{"compound": "ZnGa2GeN4", "space_group": "P-42m", "method": "DD-RSH-CAM with spin-orbit coupling", "calculated band gap [eV]": 3.11, "lab value": "ZnGa2GeN4 (alloy, P63mc): band gap = 3.02 eV"}
{"compound": "monoclinic PdSrH₄", "space_group": "#15", "method": "a fit to the RPA's screening (on r2SCAN's bands)", "inverse range of the screening [Å⁻¹]": 1.27}
{"compound": "cubic IrMo₃", "space_group": "#223", "method": "DFT-PBEsol", "shear modulus [GPa]": 120, "Young's modulus [GPa]": 319}
{"compound": "monoclinic AlNi₂NaO₆", "space_group": "#12", "method": "DFT-r2SCAN", "net magnetic moment [μB/atom]": 0.00}
{"compound": "beta-Ta", "space_group": "P42/mnm", "method": "DFT-r2SCAN", "width of the hyperbolic range of photon energy [eV]": 0.00, "chroma C*": 3, "lightness L*": 82, "redness a*": -1, "yellowness b*": 3, "least plasma energy over polarisations [eV]": 1.66}
{"compound": "orthorhombic NbP₄O₁₂", "space_group": "#60", "method": "DFT-r2SCAN", "shear modulus [GPa]": 20, "Young's modulus [GPa]": 26}
{"compound": "orthorhombic SOF₂", "space_group": "#29", "system": "(1 1 0) surface plane", "method": "r2SCAN+rVV10", "surface energy [J/m2]": 0.11}
{"compound": "Na2CoF4", "space_group": "Pbam", "method": "DFT-HSE06", "calculated least direct gap [eV]": 5.06}
{"compound": "monoclinic Ti₈NiSr₁₈O₃₆", "space_group": "#12", "method": "DFT-r2SCAN", "density [g/cm³]": 5.08, "energy above competing phases [meV/atom]": 0, "cohesive energy [eV/atom]": 6.03}
{"compound": "cubic Sn₂Na₂O₃", "space_group": "#199", "method": "r2SCAN+rVV10", "formation energy [eV/atom]": -1.56}
{"compound": "hexagonal InNi₃GeSi", "space_group": "#187", "system": "spin-orbit: if heavy", "method": "DFT-r2SCAN", "resistivity at 300 K of a square wire 8 nm wide in r2SCAN, with any correction for spin-orbit coupling [μΩ cm]": 13.0}
{"compound": "tetragonal Pd₇S₈", "space_group": "#81", "method": "DFT-r2SCAN", "shear modulus [GPa]": 21, "Young's modulus [GPa]": 57}
{"compound": "tetragonal Al₂MgGeSe₂", "space_group": "#119", "method": "DFT-HSE06", "complexity factor of the holes in HSE06": 33.1, "hole mass in HSE06, in the lightest direction [mₑ]": 0.32, "least vertical distance from the holes' band to the next, near its edge, in HSE06 [eV]": 0.12, "assured complexity factor of the holes in HSE06": 4.2, "assured density-of-states mass of the holes in HSE06 [mₑ]": 1.36}
{"compound": "alpha-ThSi2-type LaSi₂", "method": "DFT-r2SCAN", "calculated band gap [eV]": 0.00, "lab value": "band gap = 0 eV (tetragonal, a metal, no gap)"}
{"compound": "tetragonal TiHfO₄", "space_group": "#88", "method": "DFT-r2SCAN", "volume [Å³/atom]": 10.6}
{"compound": "PbNb2O6", "space_group": "Amm2", "method": "r2SCAN+rVV10", "volume [Å³/atom]": 14.0, "lab value": "PbNb2O6 (R3m): volume = 13.62 Å³/atom (diffraction)"}